Crystal  Symmetry  Case  measured  Functional  Remark  Result
alpha-ZnMoO4  -  -  -  r2SCAN+rVV10  -  binding energy per atom relative to free atoms 5.17 eV atom⁻¹
cubic LaV2Al20  Fd-3m  -  -  BEEF-vdW  -  formation energy from the elements -0.22 eV atom⁻¹
hexagonal LaCu2  P6/mmm  -  volume = 20.81 Å³/atom (diffraction)  PET-OMATPES (a learned potential that was trained on r2SCAN), at its own relaxed structure and not DFT's  -  mean atomic volume 20.6 Å³ per atom
monoclinic Zn2MoO4(SeO3)  P21  -  volume = 13.87 Å³/atom (293 K, diffraction)  optB88-vdW  -  mean atomic volume 14.1 Å³ per atom
monoclinic Ca4LaO(BO3)3  Cm  -  -  r2SCANh  -  K0 104 GPa
alpha-MoO3  Pnma  -  -  HSEsol  the highest of several in any direction  Γ-point LO phonon wavenumber 1112 cm⁻¹
hexagonal Na3Sb  -  -  band gap = 1.1 eV (α)  HSE06, corrected for spin-orbit coupling  -  computed minimum direct band gap 0.80 eV
α-Al2O3  R-3c  -  formation enthalpy = -1675.7 kJ/mol (α)  vdW-DF3-opt2  -  formation energy from the elements -3.26 eV atom⁻¹
cyanospinel K2Hg(CN)4  -  -  volume = 23.61 Å³/atom (diffraction)  optB86b-vdW  -  mean atomic volume 23.7 Å³ per atom
Ba4Ru3O10  Cmce  -  -  PBE0  -  formation energy from the elements -2.02 eV atom⁻¹
InSb  -  -  zone-centre TO phonon = 185 cm⁻¹ (zincblende, k = 0)  AM05  -  frequency of the q = 0 transverse optical mode 171 cm⁻¹
antifluorite Be2B  -  -  volume = 8.49 Å³/atom (diffraction)  r2SCAN+rVV10  -  mean atomic volume 8.0 Å³ per atom
RhSn2  I4/mcm  -  -  MS2  -  formation energy from the elements -0.44 eV atom⁻¹
scheelite-type PbWO4  -  -  electronic permittivity = 4.3 (single crystal, in the basal plane, 293 K, infrared reflectivity oscillator fit)  PBE+D3  D3 may have made this false  ion-clamped dielectric constant 4.84
orthorhombic SiSe2  Ibam  on the r2SCAN+rVV10 structure  -  mTASK  -  computed minimum direct band gap 3.50 eV
B4C  Cm  on the r2SCAN structure  B4C (R-3m): band gap = 2.09 eV (optical measurements)  DD-r2SCANH  -  computed minimum direct band gap 4.40 eV